First-principles data

When D023 Al3Hf is calculated with MACE-MPA-0 (machine-learned potential), the volume is 17 Å³ per atom.

We ran r2SCAN meta-GGA on TaNb3O8 (Pmmm) and found that its volume is 12 Å³ per atom.

In the lab, Sb2Te3 (R-3m) shows a volume of 31.24 Å³/atom (diffraction). When Sb2Te3 (R-3m) is calculated with PBE+D3(BJ), the volume is 31 Å³ per atom.

When Ni2CuZn3 (P4/mmm) is calculated with DFT (PBEsol), the volume is 12 Å³ per atom.